First-principles data

PBEsol run on Ba₂In₅Al₃ (space group P4̄m2), +1.5% biaxial strain in the (001) plane, other dimensions held finished: energy relative to the unstrained cell = 3.530 meV/atom, mean in-plane stress, positive in tension = 1.417 GPa
PBEsol run on PtBiSn₆ (space group R3̄) finished: formation energy = -0.12 eV/atom
r2SCAN+rVV10 run on C₄H₆I₂N₂Zn (space group Cmcm), at 2 GPa finished: volume = 14.5 Å³/atom [lab value: C4H6I2N2Zn (Cmcm) at ambient pressure: volume = 17.37 Å³/atom (220 K, diffraction)]
LDA run on PdNb₂Se₆ (space group C2/m) finished: density of states within about 0.2 eV of the Fermi level = 0.552 states/eV per atom
vdW-DF-cx run on In₂B₂P₃As (space group P3m1) finished: volume = 18.0 Å³/atom
MACE-MPA-0 (machine-learned potential) run on CoCu₂Al₃ (space group P3̄m1) finished: shear modulus (Hill average) = 53.08 GPa, Young's modulus (Hill average) = 142.7 GPa, elastic constant C11 = 248.6 GPa, elastic constant C12 = 116.9 GPa, elastic constant C13 = 90.74 GPa, elastic constant C33 = 277.9 GPa
SOGGA11-X run on InGa2Al3N6 (space group P3m1) finished: volume = 11.6 Å³/atom
SOGGA11 run on InAl₃PSb₃ (space group Pmm2) finished: volume = 28.2 Å³/atom